DFT results

We ran PBE+D4 on a 2D sheet of diantimony trisulfide and found that its conduction band minimum below the vacuum level is 4.99 eV.
When a 2D sheet of InCr2FeO4Cl4 is calculated with hybrid DFT (HSE06) (remark: not the ground state), the net magnetization is 0.92 μB/atom.
We ran DFT-PBEsol on RuV2NbO8 (space group Cm, No. 8) and found that its a is 12.11 Å, its lattice parameter b is 3.870 Å, its c lattice constant is 6.405 Å, its volumetric mass density is 4.904 g/cm³, its average nearest-neighbour interatomic distance is 1.835 Å and its lattice angle β of the conventional cell is 107.0 degrees.
We ran DFT-PBEsol on Mn3Sn (space group P63/mmc, No. 194) ((0001)-plane biaxial strain: -1%) and found that its calculated energy gap is 0.00 eV.
We ran DFT-PBEsol on TaNb3Mo2 (space group P-3m1, No. 164) (strained +2.25% in shear between [0001] and [1-100]) and found that its average nearest-neighbour interatomic distance is 2.753 Å, its shortest Nb–neighbor distance in the first coordination shell is 2.747 Å and its first-shell Nb bond distance (max.) is 2.823 Å.
We ran PBE+D3(BJ) on 3R-indium(II) selenide and found that its mean atomic volume is 29.3 Å³/atom.
When elemental manganese (space group Fmmm, No. 69) (P = 10 GPa) is calculated with DFT-PBE, the net magnetization is 0.00 μB/atom.
When CoVS4 (space group Cmmm, No. 65) is calculated with DFT (LDA), the mean atomic volume is 15.3 Å³/atom.
We ran MS2 on CuMnVF6 (space group P42nm, No. 102) and found that its largest atomic spin magnetic moment is 4.594 μB.
We ran DFT (r2SCAN) on CO2 (space group P6222) and found that its mean atomic volume is 8.0 Å³/atom. Experiment gives CO2 (Pa-3) a volume of 14.82 Å³/atom (150 K, diffraction).
When VAg3 (space group Pm-3m, No. 221) is calculated with DFT (LDA), the formation energy per atom is 0.40 eV per atom.
We ran DFT-PBE on Nb3WO8 (space group P2/m) and found that its mean atomic volume is 11.9 Å³/atom.
When MoNb2N3 (space group Immm) is calculated with LAK, the DOS near E_F (about ±0.2 eV) is 0.552 states/eV per atom.
When Ta2IrAl (space group Pmmm, No. 47) is calculated with DFT (r2SCAN) (remark: doubtful: it includes the strain energy of another functional's geometry), the formation energy per atom is -0.49 eV per atom.
We ran DFT-PBE on CdHgZnTe3 (space group Cm, No. 8) (remark: doubtful: the gap is so narrow that the bands may be inverted) and found that its CBM effective mass is 0.02 m_e.
We ran DFT (r2SCAN) on MgMnFe4O8 (space group F-43m, No. 216) and found that its largest atomic spin magnetic moment is 4.270 μB.
When Au3Bi3In2Sn (space group P3m1, No. 156) ((0001)-plane biaxial strain: +3%) is calculated with DFT-PBE, the a is 4.970 Å, the c lattice constant is 11.78 Å, the volumetric mass density is 10.32 g/cm³, the average nearest-neighbour interatomic distance is 2.924 Å, the shortest Au–neighbor distance in the first coordination shell is 2.809 Å and the first-shell Au bond distance (max.) is 3.123 Å.
We ran DFT (r2SCAN) on Au9HgSn2 (space group C2, No. 5) ((001)-plane biaxial strain: +1%) and found that its DOS near E_F (about ±0.4 eV) is 0.277 states/eV per atom and its average in-plane stress (tensile positive) is 0.697 GPa.
We ran WC on TiPt3Si4 (space group Pm, No. 6) ((001)-plane biaxial strain: -1.5%) (remark: doubtful: the average over energy may be far from the value at the Fermi level itself, and can even change the other way) and found that its DOS near E_F (about ±0.2 eV) is 0.561 states/eV per atom.
When rutile magnesium difluoride is calculated with HSE06@PBE, the calculated energy gap is 9.05 eV. As measured, it has an optical gap of 11.8 eV (single crystal, approximate one-photon absorption edge).
When VSiC2 (space group Pm, No. 6) is calculated with DFT-PBEsol, the formation energy per atom is -0.12 eV per atom.
We ran r²SCAN+rVV10 on ZnSn3O4 (space group P4mm, No. 99) (P = 2 GPa) (remark: doubtful) and found that its CBM effective mass is 0.46 m_e.
When LiPtCdGa (space group F-43m) is calculated with PET-OMAD-S (machine-learned potential), the mean atomic volume is 15.4 Å³/atom.
When Cu2AlGaO4 (space group P-31m) is calculated with SevenNet-l3i5 (machine-learned potential), the Hill-averaged shear modulus G_H is 62.59 GPa, the Young's modulus (Voigt–Reuss–Hill average) is 165.9 GPa, the Γ-point frequency of the computational cell's topmost phonon branch is 738.1 cm-1 and the relative energy vs. P-3m1 ordering is -4.768 meV/atom.